Computed values

## IrNi2Cu2Al5 (Cm), -1% biaxial strain in the (001) plane
PBE results
unit-cell parameter a: 11.92 Å
b lattice parameter: 3.994 Å
c-axis lattice parameter: 6.817 Å
theoretical density: 6.899 g cm⁻³
⟨dNN⟩: 2.449 Å
minimum first-shell distance around Al: 2.371 Å

## ψ-Au3In2, +2.4% biaxial strain in (0001), no Poisson relaxation
PBE results
mean density of states in a window of roughly ±0.2 eV centred on EF: 0.309 states/eV per atom
strain energy per atom: 12.91 meV per atom
average in-plane stress (tensile positive): 3.689 GPa

## AlMoCo6 (P4/mmm)
PBE results
mean density of states in a window of roughly ±0.2 eV centred on EF: 1.157 states/eV per atom
spin polarization near the Fermi level: -23.41 %
largest on-site spin moment: 0.498 μ_B

## SiZrO4 (I-4m2), -2.4% isotropic strain within the (001) plane
rigid-ion Morse (force field) results
remark: doubtful: it relaxed to a cell whose proportions differ from the given one's by over 8%
atomic volume: 11.5 Å^3/atom
experiment: unstrained SiZrO4 (I41/amd): volume 10.90 Å³/atom (diffraction)